formula	symmetry	case	method	calculated band gap [eV]	expt.
Ba3ZrTi2O9	Pmm2	+3.6% (001) biaxial strain	r2SCAN	2.43	-
Mn3PtN	R-3m	-	LDA	0.00	-
Mn2NCl	P3m1	spins ferromagnetic	PBEsol	0.00	-
ordered In0.5Al0.5P	P-4m2	-2% uniaxial deformation along [001]	GW (G₀W₀@PBE)	2.28	In0.5Al0.5P (alloy, F-43m): smallest direct gap = 2.69 eV (film, 5 K)
ordered HgSe0.5Te0.5	P2	-	HSE06@PBE	0.82	-
cubic antiperovskite Na3OCl	-	+2% (111) biaxial strain	GW (G₀W₀@PBEsol)	3.96	-
CdSMoO6	-	two-dimensional crystal	r2SCAN	3.33	-
Zr6TiTe2	P-62m	on the lattice of Zr6FeTe2	RPBE	0.00	-
ilmenite-type magnesium titanium trioxide	-	at a pressure of 3 GPa	PBE0	6.04	MgTiO3 (R-3) at ambient pressure: band gap = 3.7 eV (298 K)
ordered Si0.5Ge0.375Sn0.125	Pm	+0.75% (100) biaxial strain	PBE	0.00	-
Sn3CdO4	Cm	at the lattice parameters of Sn3GeO4	PBE0	2.22	-
Sr2CaTi3O9	P4/mmm	at a pressure of 4.5 GPa	r2SCAN	2.36	-